DFT results

Compound; Space group; System; Method; Remark; Result; experiment
CaSiSe3; Pm-3m; -; PBEsol; without LO-TO splitting; top zone-centre optical mode 227 cm⁻¹; -
C30H36Br2N2O4; P-1; at 0.5 GPa; r2SCAN+D4; doubtful: the cell isn't fully relaxed; mean atomic volume 8.9 Å³/atom; C30H36Br2N2O4 (P-1) at ambient pressure: volume 9.52 Å³/atom (153 K, diffraction)
CaPb2Hf3O9; Cmmm; -; GW (G0W0 from PBE); -; calculated minimum direct band gap 3.753 eV; -
TlHBr2; I4/mcm; under +4.5% shear between [110] and [001]; HSE06; -; electron effective mass 0.32 m_0; -
C4H6N2S2Ge; Pmmn; -; HISS; -; calculated VBM–CBM gap 5.14 eV; -
Mn3Na2Cl8; R-3m; ferromagnetic alignment; PBEsol; -; net magnetic moment μ 1.15 μ_B/atom; -
Al4Ga3P6As; R3m; -; GW (G0W0 from r2SCAN); -; calculated minimum direct band gap 2.632 eV; -
SnHf4S6Se4; P3m1; 0.5 GPa; r2SCAN+rVV10; -; mean atomic volume 23.2 Å³/atom; -